DFT results

When a hafnium-for-zirconium substitution (Hf(Zr)) (site 2 of 2) in Zr4TiN5 [R-3m, #166] (25% Hf) is calculated with MVS, the electronic DOS in a window of about ±0.4 eV centered on the Fermi energy is 0.339 states/eV per atom.

When rhombohedral LaFeO3 [R-3c, #167] is calculated with r2SCAN, the ΔHf is -2.77 eV/atom. When LaFeO3 (Pnma) is measured, the formation enthalpy is -1374 kJ/mol (298 K).

When an antimony-for-selenium substitution (Sb(Se)) (3-fold site) in Cs2BaCd2Se4 [C2/m, #12] (1 in 12) is calculated with MS1 (remark: doubtful: it includes the strain energy of another functional's geometry), the ΔE_sub is 2.35 eV.

When BaCaPb2Sn4O12 [P4/mmm, #123] is calculated with PBEsol, the effective mass of electrons is 0.23 m_e.

We ran r2SCAN on a tellurium-for-antimony substitution (Te(Sb)) (site 1 of 4) in Al6NAsSb4 [C2, #5] (12.5% Te) and found that its length of lattice vector a is 5.777 Å, its lattice parameter b is 17.22 Å, its c is 5.805 Å, its avg. dopant–NN distance (4 neighbors) is 2.698 Å and its relative change in volume per atom is 0.429 %.

We ran r²SCAN+rVV10 on WNi3 [Pm-3n, #223] and found that its electronic DOS in a window of about ±0.4 eV centered on the Fermi energy is 0.392 states/eV per atom.

When the (110) surface of MgMnAu2 [Fm-3m] (9.0 Å film) is calculated with PBEsol (remark: doubtful), the electronic DOS in a window of about ±0.2 eV centered on the Fermi energy is 0.496 states/eV per atom.

When Ba2MgAl3Ge4 [P-4m2] is calculated with r2SCAN, the electronic DOS in a window of about ±0.4 eV centered on the Fermi energy is 0.261 states/eV per atom.